Calculated properties

G0W0@r2SCAN, plus r2SCAN's shift by spin-orbit coupling run on orthorhombic Li2Mo2O11Se2 (space group Pmn21, No. 31), on the r2SCAN structure finished: theoretical band-gap energy = 4.67 eV
TASK run on AsSeI (space group P21/c), on the r2SCAN+rVV10 structure finished: theoretical band-gap energy = 2.00 eV
DD-r2SCANH with spin-orbit coupling run on vacancy-ordered double perovskite Br6Cs2Te (space group Fm-3m, No. 225), on the r2SCAN+rVV10 structure finished: theoretical band-gap energy = 3.18 eV; vs experiment: optical gap = 2.2 eV (optical)
LAK run on perite BiClO2Pb, on the r2SCAN structure finished: theoretical band-gap energy = 2.75 eV; vs experiment: optical gap = 2.45 eV (at an unstated temperature, by diffuse reflectance, on a powder)
HISS run on cristobalite-type BO4P (space group I-4, No. 82), on the r2SCAN structure finished: theoretical band-gap energy = 10.69 eV
HSE06+D3 run on Sr2YTaO6 (space group P21/c) finished: theoretical band-gap energy = 5.58 eV; vs experiment: band gap = 4.7 eV (powder, diffuse reflectance)
HISS run on LaCuOTe (space group P4/nmm), on the r2SCAN structure finished: theoretical band-gap energy = 2.57 eV; vs experiment: band gap = 2.4 eV (indirect)
HSEsol run on RbCu2VS4 (space group Ama2) finished: theoretical band-gap energy = 2.16 eV; vs experiment: band gap = 1.45 eV (optical measurement)
DD-RSH-CAM with spin-orbit coupling run on zircon-type O4SiZr, on the r2SCAN structure finished: theoretical band-gap energy = 8.03 eV; vs experiment: band gap = 7.1 eV (estimate from synchrotron-excited luminescence spectra)
B3LYP run on chalcostibite CuS2Sb (space group Pnma, No. 62) finished: theoretical band-gap energy = 1.79 eV; vs experiment: band gap = 1.4 eV (powder, diffuse reflectance)
DFT-HSE06 run on Rb5Li6B11O22 (space group C2) finished: theoretical band-gap energy = 5.99 eV
G0W0@r2SCAN run on rhombohedral RbSe2Tb (space group R-3m, No. 166), on the r2SCAN+rVV10 structure (remark: 4f levels left out) finished: theoretical band-gap energy = 3.51 eV
DFT-HSE06 run on pyrite-type MnSe2, on the r2SCAN structure finished: theoretical band-gap energy = 1.61 eV
vdW-DF-cx run on cubic Cs2F6KMn (space group Fm-3m, No. 225) finished: theoretical band-gap energy = 0.32 eV
DFT-HSE06 run on orthorhombic Ag2O4W (space group Pnn2, No. 34) finished: theoretical band-gap energy = 3.33 eV; vs experiment: optical gap = 3.22 eV (at an unstated temperature, on a commercial sample)
CAM-B3LYP run on δ-CsI3Pb, on the r2SCAN+rVV10 structure finished: theoretical band-gap energy = 5.72 eV
DD-r2SCANH with spin-orbit coupling run on Ba3P3O10Cl (space group Pca21), on the r2SCAN structure finished: theoretical band-gap energy = 9.11 eV
r2SCANh run on orthorhombic AsZn finished: theoretical band-gap energy = 1.05 eV; vs experiment: band gap = 0.9 eV (diffuse reflectance)
DFT-HSE06 run on α-CuN3 finished: theoretical band-gap energy = 3.39 eV; vs experiment: band gap = 4.17 eV
r2SCAN0 run on cubic BSb (space group F-43m, No. 216), on the r2SCAN structure finished: theoretical band-gap energy = 1.94 eV
r2SCAN+rVV10 run on monoclinic BiCdClO2 (space group P21/m, No. 11) finished: theoretical band-gap energy = 3.47 eV
G0W0@r2SCAN run on monoclinic Cs2P2Se6Sn (space group P21/c, No. 14), on the r2SCAN+rVV10 structure finished: theoretical band-gap energy = 3.29 eV; vs experiment: band gap = 2.06 eV (monoclinic)
r2SCAN0 run on hexagonal YAlO3 (space group P63/mmc) finished: theoretical band-gap energy = 6.61 eV
r2SCANh run on PbSiO3 (space group P2/c) finished: theoretical band-gap energy = 4.17 eV